| formula | symmetry | case | functional | remark | result | measured |
|---|---|---|---|---|---|---|
| La14YAl | #123 | neutral missing lanthanum atom (v_La) (site 1 of 5), simulation box of 32 atoms | DFT-PBEsol | - | density of states within about 0.4 eV of the Fermi level 1.444 states/eV per atom | - |
| WAl4 | #1 | lead replacing tungsten (Pb_W) (11-fold site), site fraction 1/6 | DFT (r2SCAN) | - | density of states within about 0.4 eV of the Fermi level 0.275 states/eV per atom | - |
| Mg2RuSn | #194 | neutral magnesium antisite on the ruthenium site (Mg_Ru), simulation box of 32 atoms | DFT (LDA) | doubtful: the average over energy may be far from the value at the Fermi level itself, and can even change the other way | density of states within about 0.4 eV of the Fermi level 0.534 states/eV per atom | - |
| ZrVSe4 | #4 | - | DFT-PBEsol | - | density of states within about 0.4 eV of the Fermi level 0.412 states/eV per atom; spin polarisation near the Fermi level 65.27 %; largest spin moment on one atom 1.141 μB | - |
| Ti8C4O3 | C2/m | neutral Ti vacancy (next to 2 C and 3 O), 30-atom cell | DFT (r2SCAN) | - | density of states within about 0.4 eV of the Fermi level 0.403 states/eV per atom | - |
| ordered InP0.5Sb0.5 | #2 | tellurium replacing phosphorus (Te_P) (6-fold site), site fraction 1/9 | DFT (LDA) | - | density of states within about 0.4 eV of the Fermi level 0.345 states/eV per atom | - |
| La2Pt6PdB | #166 | gallium replacing platinum (Ga_Pt), site fraction 1/24 | hybrid DFT (HSE06) | - | density of states within about 0.4 eV of the Fermi level 0.367 states/eV per atom | - |
| Pt2Ni3Cu5 | #187 | gold replacing nickel (Au_Ni) (site 2 of 2), 16.7% Au doping | DFT (r2SCAN) | - | density of states within about 0.4 eV of the Fermi level 0.770 states/eV per atom; largest spin moment on one atom 0.331 μB | - |
| Sr14CaMg | P4/mmm | neutral Sr vacancy (site 2 of 5), 32-atom cell | DFT (r2SCAN) | - | density of states within about 0.4 eV of the Fermi level 1.220 states/eV per atom | - |
| Ni2Pt2Ag5 | Immm | - | DFT (r2SCAN) | - | density of states within about 0.4 eV of the Fermi level 0.523 states/eV per atom; spin polarisation near the Fermi level -42.95 %; largest spin moment on one atom 0.836 μB; energy of mixing from Ni4Ag5 and Pt4Ag5 in the I4/mmm structure -41.81 meV/atom | - |
| Ba4PtPdBr2 | #10 | neutral missing barium atom (v_Ba) (next to 3 Br, 1 Pd and 2 Pt), simulation box of 32 atoms | r2SCAN+SOC | - | density of states within about 0.4 eV of the Fermi level 0.505 states/eV per atom | - |
| HfRhNiSn | #216 | - | HISS | - | density of states within about 0.4 eV of the Fermi level 0.433 states/eV per atom | - |
| LaZnSi | #187 | lithium replacing zinc (Li_Zn), site fraction 1/8 | DFT (r2SCAN) | - | density of states within about 0.4 eV of the Fermi level 0.598 states/eV per atom | - |
| CoNi6Cu | #123 | neutral copper antisite on the nickel site (Cu_Ni) (next to 4 Co and 8 Ni), simulation box of 32 atoms | r2SCAN+rVV10 | - | density of states within about 0.4 eV of the Fermi level 0.980 states/eV per atom; spin polarisation near the Fermi level -69.88 %; net spin moment of the cell 22.76 μB; largest spin moment on one atom 2.079 μB | - |
| LaMn3Ge2 | P63/mmc | - | MGGAC | - | density of states within about 0.4 eV of the Fermi level 0.786 states/eV per atom; spin polarisation near the Fermi level -45.53 %; largest spin moment on one atom 3.963 μB | - |
| Si3GeSn2 | #156 | - | TM | - | density of states within about 0.4 eV of the Fermi level 0.181 states/eV per atom | - |
| ordered LaPt2Ge0.5Si1.5 | #115 | - | mBEEF | - | density of states within about 0.4 eV of the Fermi level 0.485 states/eV per atom | - |
| cubic perovskite BaNbO3 | - | rubidium replacing barium (Rb_Ba), site fraction 1/8 | optB88-vdW | - | density of states within about 0.4 eV of the Fermi level 0.265 states/eV per atom | - |
| La8PtPd5 | #82 | gold replacing palladium (Au_Pd) (site 1 of 2), site fraction 1/10 | DFT (r2SCAN) | - | density of states within about 0.4 eV of the Fermi level 0.969 states/eV per atom | - |
| Pd2Te2SeS | P21 | neutral S-on-Te antisite (site 1 of 2), 24-atom cell | rVV10 | doubtful: it relaxed to a cell whose proportions differ from the given one's by over 8% | density of states within about 0.4 eV of the Fermi level 0.315 states/eV per atom | - |
| Sc2HfN2 | #166 | neutral missing nitrogen atom (v_N), simulation box of 35 atoms | DFT (r2SCAN) | - | density of states within about 0.4 eV of the Fermi level 0.582 states/eV per atom | - |
| ordered TaMoS3.5Te0.5 | #156 | neutral missing molybdenum atom (v_Mo) (site 2 of 2), simulation box of 36 atoms | HSE06+D3(BJ) | - | density of states within about 0.4 eV of the Fermi level 0.314 states/eV per atom | - |
| Ca2AgIn5 | #139 | neutral missing indium atom (v_In) (next to 4 Ca and 8 In), simulation box of 32 atoms | DFT (LDA) | - | density of states within about 0.4 eV of the Fermi level 0.516 states/eV per atom | - |
| HfZr3MoC5 | #160 | boron replacing carbon (B_C) (site 3 of 5), site fraction 1/15 | BEEF-vdW | - | density of states within about 0.4 eV of the Fermi level 0.272 states/eV per atom | - |
| SrIrRh2Ga4 | R-3m | Na substituting for Sr, 1 in 4 | DFT-PBEsol | - | density of states within about 0.4 eV of the Fermi level 0.371 states/eV per atom | - |
| CuAu-type NiPt | - | - | vdW-DF-cx | - | density of states within about 0.4 eV of the Fermi level 1.556 states/eV per atom; spin polarisation near the Fermi level -31.81 %; largest spin moment on one atom 0.649 μB | Ni0.5Pt0.5 (alloy, Fm-3m): ordered moment = 0.28 μB (for Ni, magnetic diffuse neutron scattering) |
| Ag3Al5 | #99 | - | mTASK | - | density of states within about 0.4 eV of the Fermi level 0.268 states/eV per atom | - |
| Ti12ZnGa3 | #123 | neutral zinc antisite on the titanium site (Zn_Ti) (site 2 of 5), simulation box of 32 atoms | HSE12s | - | density of states within about 0.4 eV of the Fermi level 0.752 states/eV per atom | - |
| TaPtCu4 | #216 | - | DFT (r2SCAN) | doubtful: the average over energy may be far from the value at the Fermi level itself, and can even change the other way | density of states within about 0.4 eV of the Fermi level 0.421 states/eV per atom | - |
| RuCu3Al4 | P4/mmm | In substituting for Al, 1 in 16 | hybrid DFT (HSE06) | - | density of states within about 0.4 eV of the Fermi level 0.280 states/eV per atom | - |
| Ba2Cu4Zn5 | C2/m | Pt substituting for Cu (next to 2 Cu and 4 Zn), 8.33% Pt | hybrid DFT (HSE06) | - | density of states within about 0.4 eV of the Fermi level 0.394 states/eV per atom | - |
| In3Au3PdSn2 | #156 | antimony replacing tin (Sb_Sn) (10-fold site), site fraction 1/8 | DFT-PBEsol | - | density of states within about 0.4 eV of the Fermi level 0.364 states/eV per atom | - |